Computed values

1. GaAlAsSb (Cm): PET-MAD-S 1.6 (machine-learned potential) ΔE$_f$ -0.36 eV/atom
2. YScGaN$_3$ (P3m1), (0001)-plane biaxial strain: +0.75%: PET-OMat-S+D3(BJ) (machine-learned potential) average volume per atom 11.8 Å3/atom
3. YGe$_2$SbTe$_5$ (P3m1): HSE06@PBE computed energy band gap 0.75 eV
4. NiPtAu$_2$ (P$\bar{6}$m2): LDA crystal density 18.25 g/cm3, nearest-neighbor distance averaged over all atoms 2.657 Å, a 2.748 Å, cell length c 9.012 Å, avg. NN distance at the Ni site (12 neighbors) 2.687 Å
5. RuNiAl2 (P4mm), +1.5% uniaxial strain along [001]: RPBE average volume per atom 13.2 Å3/atom
6. LaScAl$_2$O$_6$ (P4/mmm): PBE crystal density 5.339 g/cm3, nearest-neighbor distance averaged over all atoms 2.001 Å, a 3.732 Å, cell length c 7.454 Å, avg. NN distance at the Sc site (12 neighbors) 2.599 Å
7. MoSSe (P-6m2), -0.8% biaxial strain in the (0001) plane: PBE+D3(BJ) out-of-plane strain normal to (0001) 0.301 %
8. GaAlN$_2$ (R3m): PBE lowest optical phonon frequency at Γ (imaginary shown as negative) 176.8 cm-1, one-third of the trace of the high-frequency dielectric tensor 5.223, n$_{avg}$ (long-wavelength limit, mean over directions) 2.285, refractive index difference n$_e$ − n$_o$ -0.002 [measured: Al0.5Ga0.5N (alloy, P63mc): electronic permittivity 4.4 (film, in the basal plane, infrared ellipsometry)]